{"compound": "chalcopyrite magnesium silicon nitride", "method": "r²SCAN", "directional harmonic mean hole mass ⟨1/mh*⟩⁻¹ [m₀]": 1.498, "isotropic shear modulus μ (Hill approximation) [GPa]": 106.9, "VRH Young's modulus [GPa]": 269.6, "elastic tensor component C11 [GPa]": 326.4, "elastic tensor component C12 [GPa]": 97.53, "lab value": "MgSiN2 (Pna21): shear modulus 113 GPa (powder), Young's modulus 281 GPa (ceramic)"}
{"compound": "arsenic trichloride (AsCl₃)", "space_group": "P2₁2₁2₁", "method": "r2SCAN+D3(BJ)", "formation energy [eV/atom]": -0.88}
{"compound": "tungsten disulfide (WS₂)", "space_group": "P6₃/mmc", "system": "+3% biaxial strain in (0001), no Poisson relaxation", "method": "PET-MAD-S 1.6+D3(BJ) (machine-learned potential)", "strain-induced change in total energy [meV atom⁻¹]": 33.22, "average in-plane stress (tensile positive) [GPa]": 9.421}
{"compound": "CsTlPtCl₃Br₃", "space_group": "R3m", "method": "PBE", "V/N [Å^3/atom]": 33.5}
{"compound": "Cd₄Zn₂S₃Se₃", "space_group": "P3m1", "method": "PBEsol", "V/N [Å^3/atom]": 24.4}
{"compound": "TiSnS4", "space_group": "Imma", "system": "-0.5% uniaxial strain along [001]", "method": "PBE", "strain-induced change in total energy [meV atom⁻¹]": 0.097, "uniaxial stress (tension positive) [GPa]": -0.211}
{"compound": "baddeleyite-type hafnium oxide", "system": "+3% isotropic strain within the (100) plane", "method": "revTPSS", "computed band-gap energy [eV]": 3.94, "lab value": "unstrained HfO2 (monoclinic, P21/c): band gap 6.0 eV (approximate)"}
{"compound": "GeSSe", "system": "sheet", "method": "PBEsol", "remark": "doubtful", "electron work function [eV]": 5.87}
{"compound": "3R-calcium digermanide", "method": "PBE", "(ρλ)_ab [10⁻¹⁶ Ω m²]": 76.46, "ρλ along the c-axis [10⁻¹⁶ Ω m²]": 50.18}
{"compound": "Li₂TiMoO₆", "space_group": "R3", "system": "-1.5% isotropic strain within the (11-20) plane", "method": "PBE", "remark": "doubtful", "electron band mass [m₀]": 1.50}
{"compound": "palladium (Pd)", "space_group": "Fm-3m", "method": "r²SCAN", "V/N [Å^3/atom]": 15.0, "lab value": "volume 14.71 Å³/atom (diffraction)"}
{"compound": "TiVSiGe", "space_group": "Pm", "system": "+1.6% isotropic strain within the (010) plane", "method": "PBEsol", "computed band-gap energy [eV]": 0.00}
{"compound": "Y₂ScInN₄", "space_group": "R3m", "method": "PBEsol", "directional harmonic mean hole mass ⟨1/mh*⟩⁻¹ [m₀]": 0.425, "isotropic shear modulus μ (Hill approximation) [GPa]": 107.8, "VRH Young's modulus [GPa]": 269.7, "elastic tensor component C11 [GPa]": 343.8, "elastic tensor component C12 [GPa]": 108.3}
{"compound": "Hf₂CrN₃", "space_group": "I4/mmm", "method": "PET-OMat-S (machine-learned potential)", "compression modulus [GPa]": 238}
{"compound": "lithium aluminum disulfide (LiAlS₂)", "space_group": "R3m", "method": "PBEsol", "static εr": 8.1}
{"compound": "Zr₃Ag", "space_group": "Pm-3m", "method": "PBE", "DOS within ~0.2 eV of EF [states/eV per atom]": 1.302, "mean Fermi speed [10⁵ m/s]": 2.857}